Calculated properties

When 2H-copper(I) gallium oxide (#194) (+2% biaxial strain in (0001), no Poisson relaxation) is calculated with HSE06+D3(BJ)-ATM, the calculated band gap Eg is 1.97 eV. In the lab, unstrained CuGaO2 (phase not stated) shows an optical gap of 3.6 eV (direct absorption edge, at F and L points).
We ran PBE+D3(BJ) on cubic Li₃Ag (#225) and found that its volume is 15.4 Å³ per atom.
When tetragonal CaPd₂As₂ (#139) (-3% biaxial strain parallel to (001)) is calculated with rSCAN, the average DOS within approximately ±0.2 eV of the Fermi level is 0.407 states/eV per atom and the average in-plane normal stress (+ tensile, − compressive) is -3.760 GPa.
When In3PSb2 (I4/mmm) (+0.8% uniaxial strain along [001]) is calculated with PBE, the average DOS within approximately ±0.2 eV of the Fermi level is 0.607 states/eV per atom, the strain-induced change in total energy is 0.310 meV atom⁻¹ and the uniaxial stress (tension positive) is 0.486 GPa.
We ran LDA on tetragonal Li₂SrGeS₄ (#121) (-1.6% biaxial strain parallel to (001)) (remark: without LO-TO splitting) and found that its ω_max(Γ) is 429 1/cm.
When tetragonal Ba₂MnTaO₆ (#123) is calculated with PBE, the density is 7.348 g cm⁻³, the average nearest-neighbor distance ⟨dNN⟩ is 2.159 angstrom, the lattice constant a is 4.043 angstrom, the unit-cell edge length c is 8.388 angstrom and the mean bond length between the Mn site and its 6 nearest neighbours is 2.086 angstrom.
We ran LDA on monoclinic ordered ZnGa₀.₅Al₁.₅O₄ (#8) (-3% biaxial strain parallel to (010)) and found that its strain-induced change in total energy is 17.10 meV atom⁻¹ and its average in-plane normal stress (+ tensile, − compressive) is -8.937 GPa.
We ran SCAN on hcp Ag (P63/mmc) (started as hcp) and found that its volume is 17.1 Å³ per atom. Experiment gives Ag (P63/mmc) a volume of 17.81 Å³/atom (diffraction).